Computed values

| Formula | Symmetry | System | Theory | Remark | Result | experiment |
|---|---|---|---|---|---|---|
| rock-salt ZrN | Fm-3m | (001) surface, 20.5 Å film | r2SCAN | doubtful: it includes the strain energy of another functional's geometry | surface energy 1.51 J/m² | - |
| Ga₆Te₃SeS₂ | - | freestanding sheet | PBE+D4 | doubtful: it includes the strain energy of another functional's geometry | energy of mixing from Ga2TeSe and Ga2TeS as such sheets 0.562 meV/atom | - |
| YScInN₃ | - | (010)-oriented slab, about 7 Å thick, orientation given in the ordered crystal's axes, with aluminum in place of the outermost yttrium | HSE06 | - | ionization potential 5.22 eV | - |
| (0 1 0)-oriented ScVSiGe surface | Pmc2₁, No. 26 | 15.2 Å thick layer | PET-OMAD-S (machine-learned potential) | - | surface energy 1.90 J/m² | - |
| (1 0 0)-oriented VOTe surface | Cmmm, No. 65 | 12.8 Å thick layer | SevenNet-0 (machine-learned potential) | - | surface energy 0.14 J/m² | - |
| MgMn2O4 | I41/a | - | r2SCAN | not the ground state | largest spin moment on one atom 3.728 μB | - |
| ordered Al₀.₂₅In₀.₅Ga₀.₂₅P₀.₇₅As₀.₂₅ | P1, No. 1 | - | r2SCAN | - | energy of formation -0.47 eV per atom | - |
| ordered PdSi₀.₅Ge₀.₅ | Pmc2₁, No. 26 | - | PBEsol | - | volume 15.2 Å³ per atom | - |
| high tridymite (SiO₂) | - | - | r2SCAN+D3(BJ) | - | energy of formation -3.00 eV per atom | SiO2 (α-quartz): formation enthalpy -3.146 eV/atom (298 K, assessed for consistency with phase equilibria) |
| SnO | Pmn21 | sheet, 3 layers | optB88-vdW | - | ionization potential 5.00 eV | SnO (P4/nmm): ionisation energy 4.65 eV (film, p-type, measured in air, photoelectron spectroscopy in air) |
| Sn2AsBr | Pmn21 | - | rev-vdW-DF2 | - | energy of formation -0.42 eV per atom | - |
| TaPbSe2 | P-6m2 | - | LDA | - | volume 23.2 Å³ per atom | volume 23.96 Å³/atom (diffraction) |
| (112̄0)-oriented ZrSiC₂ surface | P6₃mc, No. 186 | 5.0 Å thick layer | HSE06@PBE | - | calculated smallest direct gap 0.822 eV | - |
| CdHgZn2Te4 | I-4 | Ga substituting for Hg, 1 in 4 | PBEsol | - | lattice constant a 6.308 Å; lattice constant c 12.44 Å; mean distance from the doped site to its 4 nearest neighbours 2.775 Å; change in volume per atom -0.051 % | - |
| ordered Na₀.₅Li₀.₅CuSe | P4mm, No. 99 | Br-for-Se substitution (Br_Se) (9-fold site), doped with 25% bromine | LAK | - | calculated widest gap near the Fermi level 0.643 eV; calculated gap between filled and empty levels 0.000 eV | - |
| TaMoCN | P6̄m2, No. 187 | - | PET-OMAD-S (machine-learned potential) | - | volume 12.1 Å³ per atom | - |
| Hf₂WTiC₄ | C2/m, No. 12 | neutral W vacancy (V_W), supercell of 32 atoms | PBE | - | mean outward shift of the defect site's first shell of neighbours 0.092 Å; largest shift of a host atom 0.123 Å | - |
| CrFeB4 | P-6m2 | Ni substituting for Fe, 1 in 4 | r2SCAN | doubtful: it includes the strain energy of another functional's geometry | substitution energy 0.31 eV | - |
| (1 1 0)-oriented Co2Si-type Sr₂Ge surface | - | 4.4 Å thick layer | PBE | - | surface energy 0.47 J/m² | - |
| Sn₂Si₆Ge₅C₃ | C2, No. 5 | - | MACE-MPA-0 (machine-learned potential) | doubtful: it relaxed to a cell whose proportions differ from the given one's by over 8% | volume 18.4 Å³ per atom | - |
| Sn4S3Se5 | Pm | sheet, 2 layers | PBE+D3(BJ) | - | mean distance to the nearest neighbour 2.651 Å; height between the outermost atoms 9.247 Å; mean spacing of the layers 5.975 Å | - |
| HfTi2VO8 | P2 | La substituting for Hf, 1 in 4 | PBEsol | - | lattice constant a 4.664 Å; lattice constant b 5.536 Å; lattice constant c 4.984 Å; mean distance from the doped site to its 6 nearest neighbours 2.359 Å; change in volume per atom 2.135 % | - |
| PtTe2 | - | sheet | HSE06@PBE | - | calculated band gap 1.05 eV | - |
| Cu3Zn2 | Immm | - | PET-OMat-S (machine-learned potential) | - | energy of formation -0.08 eV per atom | - |